Simulation summary

When lanthanum manganese ruthenium phosphide (LaMnRuP2) (space group C2) is calculated with SevenNet-l3i5 (machine-learned potential), the bulk modulus is 89 GPa.
We ran PBEsol on PuGe3 (space group Pm-3m) (remark: not the ground state) and found that its bulk modulus is 93 GPa.
When Sc4SbS3 (space group Pmm2) is calculated with PBEsol, the bulk modulus is 93 GPa.
We ran r2SCAN on potassium silver gold selenide (K2AgAuSe2) (space group C2/m) and found that its bulk modulus is 18 GPa.
We ran PET-OMat-S (machine-learned potential) on the Re-Pd-Pt compound RePd7Pt (space group Imm2) and found that its bulk modulus is 193 GPa.
When Lu3SiN (space group Cmcm) is calculated with MACE-MPA-0 (machine-learned potential), the bulk modulus is 113 GPa.
When TiV15 (space group Pm-3m) is calculated with PBEsol, the bulk modulus is 190 GPa. As measured, TiV15 (alloy, Im-3m) has a bulk modulus of 163 GPa (ultrasonic pulse-echo).
When BaIn2SnO6 (space group R-3) is calculated with PBEsol, the bulk modulus is 90 GPa.
We ran r2SCAN on the K-Na-Bi compound K2NaBi (space group P6_3/mmc) and found that its bulk modulus is 14 GPa.
When chromium manganese aluminum boride (CrMn2AlB4) (space group Pmmm) is calculated with HSE12s, the bulk modulus is 291 GPa.
When the La-Pd-In compound La4Pd5In (space group P4/mmm) is calculated with SevenNet-l3i5 (machine-learned potential), the bulk modulus is 69 GPa.
When LaVGeN (space group P4/nmm) is calculated with PET-OMat-S (machine-learned potential), the bulk modulus is 125 GPa.
When the Au-Al-Zn compound Au2Al3Zn (space group Pn-3m) is calculated with HSE06, the bulk modulus is 106 GPa.
When Zn2RhAl3 (space group R-3m) (at 10 GPa) is calculated with r2SCAN, the bulk modulus is 154 GPa.
When calcium yttrium sulfide (Ca2YS3) (space group P-3m1) is calculated with HSE06, the bulk modulus is 72 GPa.
When KPH (space group P1) is calculated with PBEsol, the bulk modulus is 11 GPa.